Simulation summary

Mg2ZnC3N6 in C2/m | r2SCAN meta-GGA | volume 10.8 Å³/atom
Hg4Se3Te in R3m | BEEF-vdW | volume 33.5 Å³/atom
Pt10SiGe in P-1 | PET-OMAD-S (machine-learned potential) (remark: doubtful: it relaxed to a cell whose proportions differ from the given one's by over 8%) | volume 14.9 Å³/atom
PdAl2 in Fm-3m, +3.6% biaxial strain in the (001) plane | optPBE-vdW | volume 18.1 Å³/atom
alpha-quartz SiO2 in P3221, +1% biaxial strain in the (0001) plane | Vashishta (force field) | volume 12.8 Å³/atom [experiment: unstrained SiO2 (P3121): volume = 12.62 Å³/atom (diffraction)]
MgZn3STe3 in R3m | DFT (PBEsol) | volume 26.6 Å³/atom
Ba2AuIn3 in Cm, at 8 GPa | DFT (PBEsol) | volume 25.4 Å³/atom
Co3PtN in Pm-3m | r2SCAN meta-GGA | volume 10.9 Å³/atom